Calculated properties

N5 Ti4 V1 (space group Immm), (001) facet, slab thickness = 22.2 Å / r2SCAN / work function Φ 3.04 eV
C1 Ge1 Si2 (space group P-4m2), (100) facet, slab thickness = 5.2 Å / PBEsol / work function Φ 4.77 eV
Cr1 Si6 Ti2 (space group C222), (001) facet, slab thickness = 6.4 Å / PBEsol (remark: doubtful) / work function Φ 3.44 eV
MnP-type NiSi (space group Pnma), (100) surface, 5.1 Å film / PBEsol / work function Φ 4.92 eV; vs lab value: NiSi (Pnma): work function 4.82 eV
Mg2Pb (magnesium plumbide) (space group Fm-3m), (110) facet, slab thickness = 9.8 Å / PBE (remark: doubtful) / work function Φ 3.61 eV
C2 Nb1 Ta1 (space group P-3m1), (10-10) facet, slab thickness = 13.5 Å / r²SCAN+SOC / work function Φ 4.60 eV
Nb1 Se4 W1 (space group Pmmn), isolated sheet, 2L / r²SCAN+rVV10 / work function Φ 5.60 eV
Ge1 Mo1 Si1 (space group Cmmm), (100) facet, slab thickness = 9.3 Å / optB88-vdW / work function Φ 4.28 eV
Co1 Ge3 Pd2 Ti3 (space group Amm2), (110) facet, slab thickness = 5.3 Å / PBE / work function Φ 4.32 eV
Li2VO2F, (100) film, about 9 Å thick (on the ordered crystal's own axes) / PBEsol / work function Φ 3.01 eV
C1 Si3 (space group R3m), (11-20) facet, slab thickness = 10.0 Å / PBE+D4 / work function Φ 4.72 eV
Be2 Cr1 (space group P63/mmc), (10-10) facet, slab thickness = 7.3 Å / vdW-DF-cx (remark: doubtful) / work function Φ 4.65 eV
Ir1 Si2 Ti1 (space group P21/m), (010) facet, slab thickness = 8.0 Å / PBE / work function Φ 4.77 eV
Co1 Mn1 (space group P-6m2), (11-20) facet, slab thickness = 8.5 Å / r2SCAN (remark: doubtful) / work function Φ 4.44 eV
NiW, (110) film, about 9 Å thick / r2SCAN / work function Φ 4.40 eV
Ge1 Si1 Ti1 (space group C2/c), (001) facet, slab thickness = 10.9 Å / LDA / work function Φ 4.08 eV
Bi1 Sb1 Se1 Te2, Pb_{Bi} in a sheet, on 1 of 4 sublattice sites / r2SCAN / work function Φ 5.46 eV
Al4 Cu1 Ti1 (space group P4/nmm), (100) facet, slab thickness = 4.0 Å / PBE / work function Φ 3.80 eV
2H-tantalum disulfide (space group P63/mmc), isolated sheet, 4L / PBEsol / work function Φ 6.00 eV; vs lab value: TaS2 (P63/mmc): work function 5.6 eV
C1 N1 Nb1 Ta1 (space group R3m), (11-20) facet, slab thickness = 7.8 Å / PBE / work function Φ 3.89 eV
Se3 Te5 W4, isolated sheet / PBE (remark: doubtful) / work function Φ 4.47 eV
Ag2 Cd1 Li1 (space group Fm-3m), (110) facet, slab thickness = 9.4 Å / PBE / work function Φ 3.97 eV
I2 La2 P1 (space group P-3m1), isolated sheet, 2L / PBE+D3(BJ) / work function Φ 4.30 eV
rock-salt titanium nitride, (110) facet, slab thickness = 9.0 Å / PBEsol / work function Φ 3.19 eV; vs lab value: TiN (Fm-3m): work function 4.7 eV
fcc nickel, (110) facet, slab thickness = 6.1 Å / PBEsol / work function Φ 4.65 eV; vs lab value: work function 5.04 eV (fcc, single crystal, (110) face, photoemission)
GeSb2Te4, neutral Sb vacancy (site 1 of 2) in a sheet, 28-atom cell / PBE (remark: doubtful) / work function Φ 5.16 eV
C40 niobium disilicide, (0001) facet, slab thickness = 6.6 Å / vdW-DF-C09 / work function Φ 4.03 eV; vs lab value: NbSi2 (P6222): work function 4.18 eV (298 K)
BaSi2 (barium disilicide) (space group P6/mmm), (11-20) facet, slab thickness = 8.2 Å / r²SCAN+SOC / work function Φ 3.15 eV
orthorhombic platinum silicide (space group Pnma), (001) facet, slab thickness = 8.9 Å / PBEsol / work function Φ 4.84 eV; vs lab value: PtSi (Pnma): work function 4.97 eV
Ag5 Mg2 (space group C2/m), (001) facet, slab thickness = 6.6 Å / PBE / work function Φ 3.98 eV
CoRhAl2 (space group P4/mmm), (110) surface, 6.2 Å film / optB88-vdW (remark: doubtful) / work function Φ 4.75 eV
Co1 Ge1 Pt1 Si1 (space group P21), (100) facet, slab thickness = 9.5 Å / LDA / work function Φ 4.83 eV